{"formula": "AgGaP₂Se₅S", "sg": "P1", "xc": "RS-DDH", "calculated minimum direct band gap [eV]": 1.740}
{"formula": "Ag₃NbSeTe₃", "sg": "R3m", "case": "in the unit cell of K₃NbSeTe₃", "xc": "r2SCAN0", "calculated minimum direct band gap [eV]": 2.509}
{"formula": "Y₄GaAs₅", "sg": "Imm2", "xc": "OFR2", "calculated minimum direct band gap [eV]": 1.478}
{"formula": "SrSc₂S₄", "sg": "I422", "case": "in the unit cell of SrAl₂S₄", "xc": "HSE06", "calculated minimum direct band gap [eV]": 2.535}
{"formula": "tetragonal caesium azide", "xc": "HISS+SOC", "calculated minimum direct band gap [eV]": 5.993}
{"formula": "plumbous oxide (PbO)", "sg": "Fm3̄m", "case": "in the unit cell of BaO", "experiment": "unstrained PbO (P4/nmm): smallest direct gap 2.84 eV (300 K, optical absorption)", "xc": "r2SCAN", "calculated minimum direct band gap [eV]": 0.246}
{"formula": "orthorhombic silver(I) sulfate", "xc": "BLYP", "calculated minimum direct band gap [eV]": 1.504}
{"formula": "α-V2O5", "sg": "Pmmn", "case": "+3% biaxial strain in the (100) plane", "experiment": "unstrained V2O5 (Pmmn): smallest direct gap 2.3 eV (powder, diffuse reflectance)", "xc": "HLE17", "calculated minimum direct band gap [eV]": 2.301}
{"formula": "NaSnAs", "sg": "P3m1", "experiment": "NaSnAs (P63mc): smallest direct gap 0.76 eV (powder, diffuse reflectance)", "xc": "LC-ωPBE", "calculated minimum direct band gap [eV]": 5.428}
{"formula": "LiCd2AlSe4", "sg": "I-4", "case": "at 2 GPa", "xc": "GW (G0W0@r2SCAN)", "calculated minimum direct band gap [eV]": 3.189}
{"formula": "CaClI", "sg": "C2/m", "case": "under uniaxial strain of -1.5% in the [001] direction", "xc": "evGW0@r2SCAN", "calculated minimum direct band gap [eV]": 7.018}
{"formula": "KBr₂", "sg": "C2/m", "case": "under biaxial strain of +1.5% in the (100) plane", "xc": "r2SCAN", "remark": "doubtful: this method may have relaxed the cell to another structure than the given one", "calculated minimum direct band gap [eV]": 2.525}
{"formula": "CdHgBe₂Te₄", "sg": "P3m1", "xc": "rSCAN", "calculated minimum direct band gap [eV]": 0.913}
{"formula": "anhydrous magnesium sulfate (MgSO₄)", "sg": "Cmcm", "case": "under 2.5 GPa", "xc": "HSE06", "calculated minimum direct band gap [eV]": 8.103}
{"formula": "MgHgZn₂Te₄", "sg": "P3m1", "case": "under biaxial strain of -2% in the (0001) plane", "xc": "PBE0", "calculated minimum direct band gap [eV]": 1.949, "strain energy [meV/atom]": 6.769, "average of the two in-plane principal stresses (tension taken as positive) [GPa]": -1.750}
{"formula": "MgZnGeS₄", "sg": "I4̄", "case": "under uniaxial strain of -2.4% in the [110] direction", "xc": "DD-r2SCANH", "calculated minimum direct band gap [eV]": 4.100}
{"formula": "SrNiF6", "sg": "R-3m", "xc": "PBE0", "calculated minimum direct band gap [eV]": 4.503}
{"formula": "BaPbBiTaO₆", "sg": "Cm", "xc": "SCAN+rVV10", "calculated minimum direct band gap [eV]": 2.747}
{"formula": "CdHgIn₂F₁₀", "sg": "P1̄", "xc": "SG4", "calculated minimum direct band gap [eV]": 2.292}
{"formula": "GaSCl", "sg": "P2₁/m", "xc": "HSE06+D3", "calculated minimum direct band gap [eV]": 4.331}
{"formula": "orthorhombic perovskite potassium metaniobate", "case": "+2.4% biaxial strain parallel to (001), zero out-of-plane strain", "xc": "DD-RSH-CAM", "calculated minimum direct band gap [eV]": 5.438}
{"formula": "Mg₂Zn₃SSe₄", "sg": "R3m", "xc": "M06-SX", "calculated minimum direct band gap [eV]": 2.833}
{"formula": "RbC₂N₂Br", "sg": "C2/m", "xc": "M08-HX", "calculated minimum direct band gap [eV]": 8.795}
{"formula": "TeBr3", "sg": "Cm", "case": "at 2 GPa", "xc": "LC-ωPBE", "calculated minimum direct band gap [eV]": 7.291}
{"formula": "KHg2AlS4", "sg": "I222", "case": "at 0.5 GPa", "xc": "mBEEF", "calculated minimum direct band gap [eV]": 2.478}
{"formula": "CaSnS₂", "sg": "P4/mmm", "case": "+3% biaxial strain parallel to (001), zero out-of-plane strain", "xc": "optB88-vdW", "remark": "doubtful: the gap is so narrow that the bands may be crossed or inverted", "calculated minimum direct band gap [eV]": 0.056}
{"formula": "Rb₂Zn₂OSe₂", "sg": "C2/m", "xc": "HSE06", "calculated minimum direct band gap [eV]": 3.033}
{"formula": "Sn2Ge3SiN8", "sg": "R3m", "case": "+0.75% uniaxial strain along [0001]", "xc": "HSE06", "calculated minimum direct band gap [eV]": 2.719}
{"formula": "Mg₃Zn₄S₇", "sg": "R3m", "xc": "HSE06", "calculated minimum direct band gap [eV]": 3.449, "reciprocal of the direction-averaged inverse hole effective mass [m_e]": 0.621}
{"formula": "silver(I) sulfide (Ag₂S)", "sg": "Cmcm", "experiment": "Ag2S (α, P21/c): band gap 0.9 eV (bulk, approximate value)", "xc": "HSEsol", "calculated minimum direct band gap [eV]": 2.195}
{"formula": "In₃AlAs₄", "sg": "P3m1", "case": "in the unit cell of In₃AlP₄", "xc": "PBEsol", "calculated minimum direct band gap [eV]": 0.608}
{"formula": "CsNa2I3", "sg": "P-3m1", "xc": "HSE06", "calculated minimum direct band gap [eV]": 4.449}